Calculated properties

## monoclinic TiNb$_2$S$_6$ (space group C2/m)
r2SCAN+rVV10 results
K$_0$: 47 GPa

## tetragonal Fe$_2$Pt$_3$Zn (space group P4/mmm)
r2SCAN results
K$_0$: 211 GPa

## Ti11Se4 (space group C2/m)
r2SCAN results
K$_0$: 123 GPa

## orthorhombic NbWO$_4$ (space group Cmmm)
r2SCAN+U results
K$_0$: 231 GPa

## monoclinic YAg(SO$_4$)$_2$ (space group P2$_1$/m)
r2SCAN results
K$_0$: 47 GPa

## rhombohedral ordered Ta$_{0.75}$Nb$_{0.25}$Fe$_2$ (space group R3m)
r2SCAN results
K$_0$: 194 GPa

## cubic HfMnRh$_2$ (space group Fm-3m)
r2SCAN results
K$_0$: 188 GPa

## orthorhombic Sc$_3$ZrNi$_2$ (space group Pmc2$_1$)
r2SCAN results
K$_0$: 90 GPa

## Mn2TiSe3 (space group Pm)
r2SCAN+rVV10 results
K$_0$: 42 GPa

## tetragonal TiW$_2$Ir$_9$ (space group P4/mmm)
r2SCAN results
K$_0$: 354 GPa

## LaAg4Zn (space group F-43m)
r2SCAN results
K$_0$: 82 GPa

## cubic LaScZnAl (space group F-43m)
r2SCAN results
K$_0$: 62 GPa

## tetragonal Mg$_2$PdPt$_9$ (space group P4/mmm)
r2SCAN results
K$_0$: 221 GPa

## monoclinic Ag$_3$NiF$_6$ (space group P2$_1$/c)
r2SCAN+U results
K$_0$: 77 GPa

## monoclinic Y$_3$Al$_2$Ge$_4$ (space group C2/m)
r2SCAN results
K$_0$: 79 GPa

## Mn4AsP3 (space group Pmm2)
r2SCAN results
K$_0$: 68 GPa

## cubic La$_4$RuAg (space group F-43m)
r2SCAN results
K$_0$: 49 GPa

## monoclinic ZnVO$_3$F (space group P2$_1$/m)
r2SCAN results
K$_0$: 130 GPa

## CaRu4Sb12 (space group Im-3)
r2SCAN results
K$_0$: 101 GPa

## monoclinic C$_9$H$_{11}$NO$_5$ (space group P2$_1$)
r2SCAN+rVV10 results
K$_0$: 15 GPa

## PrPdCd (space group P-62m)
r2SCAN results
K$_0$: 81 GPa

## Ti4C3As (space group P63/mmc)
r2SCAN results
K$_0$: 214 GPa

## orthorhombic La$_6$MgAg$_5$ (space group Immm)
r2SCAN results
K$_0$: 50 GPa

## tetragonal LaPtGe (space group I4$_1$md)
r2SCAN results
K$_0$: 109 GPa
experiment: bulk modulus 144 GPa (tetragonal, non-centrosymmetric ordered alpha-ThSi2 type, 300 K, high-pressure synchrotron powder XRD)

## La6SiN4 (space group Cmcm)
r2SCAN results
K$_0$: 87 GPa

## orthorhombic LuInO$_3$ (space group Pnma)
r2SCAN results
K$_0$: 166 GPa

## rutile zinc(II) fluoride (space group P4$_2$/mnm)
r2SCAN results
K$_0$: 117 GPa
experiment: bulk modulus 105.15 GPa (rutile, 296 K, adiabatic, Hill average from single-crystal elastic constants, ultrasonic pulse)

## orthorhombic Ta$_3$Nb$_2$W (space group Imma)
r2SCAN results
K$_0$: 208 GPa

## tetragonal MgAg$_3$Au$_4$ (space group I4/mmm)
r2SCAN results
K$_0$: 120 GPa

## Ca2Cu5Zn4 (space group Fmmm)
r2SCAN results
K$_0$: 79 GPa

## trigonal Ti$_8$In$_2$C$_3$N$_3$ (space group P-3m1)
r2SCAN results
K$_0$: 188 GPa

## Sr2NbN3 (space group C2/c)
r2SCAN results
K$_0$: 78 GPa